formula & space group & functional & bulk elastic modulus [GPa] & experimental value \\
\hline
HoVO4 & I41/amd & BLYP & 124 & bulk modulus = 143 GPa (powder, high-pressure X-ray diffraction in argon) \\
monoclinic NaNiO2 & - & PBE+D3, Reuss's bound, as under hydrostatic pressure & 116 & bulk modulus = 119.6 GPa (monoclinic Jahn-Teller distorted layered, 290 K, high-pressure neutron powder diffraction) \\
rock-salt SY & Fm-3m & GGA-PBE & 95 & bulk modulus = 93 GPa (powder, high-pressure energy-dispersive XRD) \\
titanite-type CaSi2O5 & C2/c & BLYP & 155 & bulk modulus = 178.2 GPa (single crystal, single-crystal X-ray diffraction to 5.9 GPa) \\
Al2W3O12 & Pbcn & LDA & 47 & - \\
FeTi & Pm-3m & vdW-DF-cx & 209 & - \\
zircon-type BiO4V & - & vdW-DF-cx & 120 & BiO4V (C2/c): bulk modulus = 150 GPa \\
rhombohedral Sb & - & PBEsol, Reuss's bound, as under hydrostatic pressure & 43 & bulk modulus = 39.8 GPa \\
L12 FeNi3 & Pm-3m & r2SCAN+D4 & 216 & - \\
AsCeRh & Pnma & revPBE+D3 & 132 & bulk modulus = 70 GPa (250 K, synchrotron powder XRD in a diamond anvil cell to 2.5 GPa) \\
scheelite-type F4LiLu & - & GGA-PBEsol & 89 & bulk modulus = 85 GPa (scheelite, 298 K, Birch-Murnaghan fit, synchrotron powder XRD) \\
mullite-type Bi2Ga4O9 & - & optB86b-vdW & 93 & bulk modulus = 102 GPa (synchrotron powder XRD in diamond anvil cell) \\
NNb & Fm-3m & B3LYP & 314 & bulk modulus = 292 GPa (single crystal, from measured single-crystal elastic constants) \\
B2 MgAg & Pm-3m & GGA-PBEsol & 73 & bulk modulus = 68.6 GPa (beta', single crystal, 77 K, from single-crystal elastic constants) \\
W & - & HSEsol & 350 & bulk modulus = 307 GPa \\
CSnTi2 MAX phase & - & HSE06+D3 & 169 & bulk modulus = 152 GPa (MAX phase) \\
antifluorite Li2O & - & BLYP & 78 & bulk modulus = 89 GPa (room temperature or extrapolated to static limit) \\
α-Ti & - & r2SCAN+D3 & 122 & bulk modulus = 108.4 GPa (α (hcp), 293 K) \\
ThMn12-type Be12Ti & - & r2SCAN0 & 133 & bulk modulus = 136 GPa (ceramic, ultrasonic velocity) \\
half-Heusler NiSnTi & F-43m & r2SCAN+D4 & 140 & bulk modulus = 124.9 GPa \\
AlAs & - & LAK & 73 & bulk modulus = 77 GPa (zincblende) \\
alpha-ClCs & - & SCAN & 22 & bulk modulus = 17.1 GPa (piston volume) \\
2H-MoSe2 & - & vdW-DF3-opt2, Reuss's bound, as under hydrostatic pressure & 41 & bulk modulus = 45.7 GPa (2H, high-pressure X-ray diffraction) \\
O13V6 & C2/m & B3LYP & 155 & - \\